Simulation summary

EAM (force field) predicts that Co2NiCu2 [R3m] has a bulk modulus of 146 GPa.

r²SCAN gives Hf2N2O [I4/mmm] a volume of 17.1 Å³/atom.

PET-OMat-S (machine-learned potential) gives MgZnTe2 [P3m1] a volume of 32.0 Å³/atom.

GGA-PBEsol predicts that Li5Cl4Br [I4/mmm] (at 4 GPa) (remark: without LO-TO splitting) has a highest zone-center phonon frequency of 404 cm-1. As measured, LiBr0.2Cl0.8 (alloy, Fm-3m) has a highest zone-centre phonon of 189 cm⁻¹ (film, 295 K, far-infrared transmission minimum).

GGA-PBE predicts that InCuO [Cmme] (remark: without LO-TO splitting) has a highest zone-center phonon frequency of 620 cm-1.

LDA predicts that Sr3ZrTi2O9 [P-3m1] (uniaxial strain ε = +3% along [0001]) has a mean electron effective mass of 0.54 m_e.

optB88-vdW predicts that MgPt4Sn [F-43m] (remark: doubtful: it includes the strain energy of another functional's geometry) has a formation energy of -0.37 eV/atom.

GGA-PBE gives V6CoNi [Pm-3] (uniaxial strain ε = +2% along [001]) a computed band gap of 0.00 eV.

CHGNet 0.3.0 (machine-learned potential) gives HfTi2VO8 [Pmmm] a shear modulus (Hill average) of 73.74 GPa, a Young's modulus (Hill average) of 199.0 GPa, a Poisson's ratio (Hill average) of 0.350, a longitudinal speed of sound in a polycrystal of 7.510 km/s, a transverse speed of sound in a polycrystal of 3.612 km/s and an elastic Debye temperature of 542.0 K.

GGA-PBEsol gives KScHf2O6 [Amm2] a density of 6.593 g/cm³, a mean distance to the nearest neighbour of 2.075 Å, a lattice constant a of 8.121 Å, a lattice constant b of 5.638 Å, a lattice constant c of 5.908 Å and a mean distance from the Sc site to its 11 nearest neighbours of 2.683 Å.

GGA-PBEsol predicts that Sr2ZrSnO6 [I4/m] ((001)-plane biaxial strain: +0.75%) has an energy relative to the unstrained cell of 1.201 meV/atom and a mean in-plane stress, positive in tension of 2.094 GPa.

HSE06@PBE predicts that Ge3Si13 [Cm] ((001)-plane biaxial strain: -0.8%) has a computed band gap of 1.07 eV.

PET-MAD-S 1.6 (machine-learned potential) gives NiZnSn8 [C222] ((100)-plane biaxial strain: +0.75%) an energy relative to the unstrained cell of 0.466 meV/atom and a mean in-plane stress, positive in tension of 0.389 GPa.

PET-MAD-S 1.6 (machine-learned potential) gives LuAlO3 (LuAP) [R3c] ((0001)-plane biaxial strain: +0.8%) a volume of 10.1 Å³/atom.

GGA-PBEsol gives BaAlGeH [P3m1] (uniaxial strain ε = -0.75% along [0001]) (remark: doubtful) a static dielectric constant of 20.5.

GGA-PBE gives Nb2MnFe3Si3 [Ima2] a volume of 13.2 Å³/atom.